When MoTa5C6 (space group C2/m) (at 10 GPa) is calculated with PET-OMat-S (machine-learned potential), the volume is 10.8 A^3/atom.
When Cs2NaAuCl6 (space group I4/mmm) (+2.4% biaxial strain in the (110) plane, other dimensions held) is calculated with PBEsol, the electron effective mass is 2.03 mₑ.
We ran r2SCAN+rVV10 on ordered Hf0.75Zr0.25O2 (space group Amm2) (-1.6% uniaxial strain along [100]) (remark: doubtful) and found that its hole conductivity effective mass (directional harmonic mean) is 1.181 mₑ.
We ran MACE-MPA-0 (machine-learned potential) on wurtzite gallium arsenide (+3.6% uniaxial strain along [0001], other dimensions held) (remark: without LO-TO splitting) and found that its ω_max(Γ) is 237 cm^-1. Experiment gives GaAs (P63mc) a highest zone-centre phonon of 267 cm⁻¹ (nanostructure, Raman scattering at room temperature).
We ran PBEsol on yttrium (space group Fm-3m) (at 6 GPa) and found that its calculated energy band gap is 0.00 eV. In experiments on Y (α, P63/mmc) at ambient pressure, the band gap is 0 eV (a metal, no gap).
We ran PBEsol on Al5Y2N7 (space group R-3m) (on the lattice of Y2Sc5N7) and found that its avg. NN distance rNN is 2.264 Å and its mean distance d_avg of the 6 nearest atoms from the Al site is 2.244 Å.
We ran PBE on ordered W0.5Mo0.5 (space group Cmmm) and found that its ρ_calc is 14.57 g/cm^3, its avg. NN distance rNN is 2.741 Å, its a is 3.172 Å, its b-axis length is 4.496 Å, its c lattice constant is 4.471 Å and its smallest separation between any tungsten atom and another atom is 2.741 Å.
When HfSiO4 (space group C2/m) is calculated with PBE, the lowest Γ-point phonon frequency excluding acoustic modes (imaginary reported as negative) is -109.7 cm^-1.
When PbSi3C2Ge2 (space group Pm) is calculated with PBEsol, the density of electronic states g(E) within roughly 0.2 eV on either side of the Fermi level is 0.071 states/eV per atom.
When NiCoMn (space group P3m1) is calculated with PBEsol, the density of electronic states g(E) within roughly 0.2 eV on either side of the Fermi level is 1.537 states/eV per atom, the mean carrier speed at the Fermi energy is 2.561 10⁵ m/s, the spin polarization ratio near the Fermi energy is 3.43 % and the max. atomic spin moment ms is 0.759 μ_B.
When Rh3La (space group R-3m) (at 6 GPa) is calculated with PBEsol, the ΔV/V0 is -3.265 %.
We ran PBE on PtNi3Ga4 (space group Cmmm) and found that its density of electronic states g(E) within roughly 0.2 eV on either side of the Fermi level is 0.429 states/eV per atom.
When Ga5In2P7 (space group R3m) (+3% uniaxial strain along [1-100]) is calculated with PBEsol, the electron effective mass is 0.19 mₑ.
We ran PBE on AlGaInP3 (space group Imm2) (+3% biaxial strain in the (001) plane) and found that its a is 4.110 Å, its b-axis length is 4.116 Å, its c lattice constant is 16.50 Å, its ρ_calc is 3.623 g/cm^3, its avg. NN distance rNN is 2.449 Å and its shortest Al nearest-neighbour distance is 2.418 Å.
We ran HSE06 on a two-dimensional structure of GeSb2Se2Te2 and found that its calculated direct gap Eg,dir is 0.832 eV.
We ran AM05+U on Ti2AlCuO6 (space group R3) (-2.25% biaxial strain in the (0001) plane) and found that its calculated direct gap Eg,dir is 2.100 eV.
When MoTaN (space group P4/nmm) is calculated with PBE, the formation enthalpy is -0.92 eV per atom.
We ran PBE+D3(BJ) on TaWMo2S8 (space group Pmm2) and found that its formation enthalpy is -1.03 eV per atom.
When HgBa2Ca2Cu3O8 (space group P4/mmm) is calculated with CHGNet 0.3.0 (machine-learned potential), the volume is 15.2 A^3/atom.
We ran r2SCAN on alpha-titanium (space group P63/mmc) (+5.4% shear strain between [0001] and [1-100]) (remark: doubtful: differences from other cells or methods may come from unequal k-meshes, smearings or other settings; without LO-TO splitting) and found that its ω_max(Γ) is 179 cm^-1.
When strontium hafnate (space group R3m) is calculated with WC, the calculated direct gap Eg,dir is 3.960 eV. In the lab, SrHfO3 (Pnma) shows a band gap of 6.1 eV (film, spectroscopic ellipsometry).
We ran PBE+D3(BJ) on tungsten disulfide (space group P63/mmc) (+2.4% biaxial strain in the (0001) plane, other dimensions held) and found that its lowest Γ-point phonon frequency excluding acoustic modes (imaginary reported as negative) is 26.34 cm^-1.
When Pb5Na (space group P-421m) is calculated with PET-OMat-S (machine-learned potential), the lowest Γ-point phonon frequency excluding acoustic modes (imaginary reported as negative) is -37.80 cm^-1.
We ran PET-OMAD-S (machine-learned potential) on InGaAl2N4 (space group I-4) and found that its volume is 11.8 A^3/atom.
We ran PBE on LaSc2LuO6 (space group R32) and found that its formation enthalpy is -3.48 eV per atom.
When ZrLaNO2 (space group Pmma) is calculated with MACE-MPA-0 (machine-learned potential), the volume is 14.7 A^3/atom.
We ran PBE on ZrTi3O8 (space group P1) and found that its volume is 10.7 A^3/atom.
When a two-dimensional structure of ordered In0.5Ga0.5S (on the lattice of InGaSe2) is calculated with HSEsol (remark: doubtful), the ionization energy is 6.64 eV.
When CsCl-type RbI (space group Pm-3m) (on the lattice of KI) is calculated with MACE-MPA-0 (machine-learned potential) (remark: without LO-TO splitting), the ω_max(Γ) is 70 cm^-1. As measured, RbI (Fm-3m) has a highest zone-centre phonon of 76 cm⁻¹ (film, far-infrared transmission).
When CuPt-ordered InGaSb2 (space group R3m) is calculated with PBE, the lowest Γ-point phonon frequency excluding acoustic modes (imaginary reported as negative) is 35.39 cm^-1.
When Zr2GeSiO8 (space group I-4) (+1.2% uniaxial strain along [110]) is calculated with MACE-MPA-0+D3(BJ) (machine-learned potential), the volume is 10.4 A^3/atom.
We ran PET-OMat-S+D3(BJ) (machine-learned potential) on BiSbSTe2 (space group R3m) and found that its formation enthalpy is -0.27 eV per atom.